| compound | symmetry | case | method | remark | result | experiment |
|---|---|---|---|---|---|---|
| β′-AgZn | Pm-3m | +0.75% uniaxial strain along [110] | PBE | - | calculated band gap Eg 0.0 eV | unstrained AgZn (phase not stated): band gap 0 eV (metallic, no gap) |
| TaNbS2Se2 | #187 | - | PBE+D3(BJ) | - | heat of formation -1.0 eV/atom | - |
| Ga3PAs2 | #44 | -0.75% strain applied along the [001] axis | PET-OMAD-S (machine-learned potential) | without LO-TO splitting | top zone-centre optical mode 352 cm-1 | - |
| Sn3Se4S2 | - | two-dimensional (2D) nanosheet, +1% in-plane uniaxial strain perpendicular to the shortest lattice vector | r2SCAN | - | E_vac − E_CBM 5.3 eV | - |
| tetragonal sodium metatantalate | - | - | MACE-MPA-0+D3(BJ) (machine-learned potential) | - | heat of formation -2.9 eV/atom | NaTaO3 (orthorhombic perovskite, Pnma): formation enthalpy -1378 kJ/mol (powder, 298 K, oxide melt solution calorimetry with thermochemical cycle) |
| HgMn2O4 | C2/c | - | PBE | - | density 7.034 g/cc; average nearest-neighbor distance ⟨dNN⟩ 1.978 Å; length of lattice vector a 8.391 Å; b 8.252 Å; c 6.609 Å; β (conventional cell) 129.4 degrees | - |
| Zr3CN | R3m | - | PET-OMAD-S (machine-learned potential) | without LO-TO splitting | top zone-centre optical mode 562 cm-1 | - |
| CdCl2 (cadmium dichloride) | #166 | - | PBE+D3(BJ) | doubtful | birefringence n∥ − n⊥ relative to the optic axis -0.178 | - |
| NaMoO2 | #166 | - | PBEsol | - | length of lattice vector a 2.822 Å; c 17.71 Å; density 6.155 g/cc; average nearest-neighbor distance ⟨dNN⟩ 2.159 Å; shortest O–X distance (X in the first shell) 2.118 Å; longest O bond length in the first coordination shell 2.282 Å | a = 2.92, c = 17.12 Å (α-NaFeO2 type) |
| Fe2PtNi5 | Pmmm | -3% biaxial strain in the (001) plane | MS2 | - | magnetic moment per atom 1.3 μ_B/atom | - |
| ZrTiV2Co4Si4 | #6 | under biaxial strain of -2% in the (001) plane | PBE | - | length of lattice vector a 6.013 Å; b 3.586 Å; c 7.060 Å; density 6.426 g/cc; average nearest-neighbor distance ⟨dNN⟩ 2.353 Å; shortest Si–X distance (X in the first shell) 2.221 Å | - |
| KBiO2 | #166 | - | r2SCAN | - | CBM effective mass 0.37 m_e | - |